DFT results

[rVV10] monoclinic InGa5Te3Se3 (Cm), uniaxial strain ∥ [010]: +2%, transverse dimensions constant: calculated minimum direct energy gap = 0.325 eV
[N12] trigonal YScAlN3 (P3m1), [1-100] axis strained uniaxially by -0.8%: elastic strain energy = 0.672 meV/atom, uniaxial normal stress (compression negative) = -2.348 GPa
[evGW0@r2SCAN] MgCdTe2 (P-4m2), +2.4% biaxial strain in the (001) plane: calculated minimum direct energy gap = 2.630 eV
[DFT (PBEsol)] tetragonal BaCaSr4In2O2 (I4/mmm), [001], [100] shear strain component = +3.38% (remark: without LO-TO splitting): highest optical phonon frequency at Γ = 302 cm-1
[DFT (PBEsol)] orthorhombic Ti2TaCN2 (Imm2): ΔHf = -1.4 eV/atom
[optB88-vdW] AcScSO6 (P312): volume = 13 Å^3/atom
[PET-OMat-S (machine-learned potential)] tetragonal Al7As5Sb2 (I-4m2): c44 = 45.41 GPa, νH = 0.256, Vickers hardness predicted by an empirical model = 5.387 GPa, polycrystalline longitudinal elastic wave velocity vl = 5.369 km s⁻¹, transverse elastic wave velocity in the polycrystal = 3.074 km s⁻¹, Debye temperature (elastic) = 346.1 K
[HSE06 hybrid DFT] monoclinic KNaNb2O6 (Pm): calculated E_gap = 3.4 eV
[r2SCAN+D3(BJ)] trigonal Sn3ZrS7Te (P3m1): electronic density of states near the Fermi level (within about 0.4 eV) = 0.140 states/eV per atom
[PET-OMat-S (machine-learned potential)] delafossite CuGaO2 (remark: without LO-TO splitting): highest optical phonon frequency at Γ = 676 cm-1; vs experiment: highest zone-centre phonon = 729 cm⁻¹ (rhombohedral delafossite, Raman spectroscopy)
[SevenNet-0 (machine-learned potential)] rhombohedral Ge5S2Se3 (R-3m) (remark: without LO-TO splitting): highest optical phonon frequency at Γ = 175 cm-1
[HISS] SnGe3C2 (P3m1), at 5 GPa: volume = 16 Å^3/atom
[DFT (PBEsol)] hexagonal CsCdP (P-6m2) (remark: doubtful: the gap is so narrow that the bands may be inverted): electron effective mass m* = 0.05 mₑ
[MACE-MPA-0 (machine-learned potential)] tetragonal CsMg4PAs2 (P4/mmm), (100) plane strained biaxially by -2%: volume = 26 Å^3/atom
[DFT (PBEsol)] tetragonal Sc2CuIn (P4/mmm), in the unit cell of Sc2AuIn: ρ0λ within the basal plane = 12.74 10⁻¹⁶ Ω m², ρλ product along [001] = 15.23 10⁻¹⁶ Ω m²
[r2SCAN meta-GGA] tetragonal VSiSb (P4/nmm): volume = 16 Å^3/atom
[PET-OMAD-S (machine-learned potential)] rhombohedral CaMg3C4N8 (R-3m): c44 = 6.52 GPa, highest Gamma-point phonon wavenumber of the calculated cell = 2102 cm-1, enthalpy of mixing ΔH_mix from the R-3m end members MgCN2 and CaCN2 = 16.70 meV/atom, νH = 0.373
[r2SCAN+SOC] tetragonal CdZnPb2As4 (I-4) (remark: doubtful: it includes the strain energy of another functional's geometry): ΔHf = -0.1 eV/atom
[DFT (PBEsol)] tetragonal BeZn4S5 (I-4m2): harmonic average of the effective mass of holes over crystal directions = 0.408 mₑ, isotropic shear modulus μ (Hill approximation) = 38.65 GPa, VRH Young's modulus = 100.2 GPa, c11 = 141.4 GPa, c12 = 37.59 GPa
[r2SCAN meta-GGA] cubic CaAg5 (F-43m): volume = 20 Å^3/atom
[r2SCAN meta-GGA] rhombohedral BaBiO3 (R-3), +3.38% shear strain between [1-100] and [0001] (remark: doubtful: the cells may differ in a second way, such as a distortion that only some of them made, so their differences needn't come from the stated change): calculated E_gap = 0.3 eV
[MVS] cubic AgBC4N4 (P-43m): calculated E_gap = 4.7 eV
[HSE06 hybrid DFT] CaAuRuSi2 (I-4m2): c33 = 224.6 GPa, c44 = 81.39 GPa, νH = 0.243, polycrystalline longitudinal elastic wave velocity vl = 5.610 km s⁻¹, transverse elastic wave velocity in the polycrystal = 3.269 km s⁻¹, Debye temperature (elastic) = 418.5 K
[SG4] triclinic ZnCdSb2P2 (P1): enthalpy of mixing ΔH_mix from the C2 end members CdSbP and ZnSbP = 5.212 meV/atom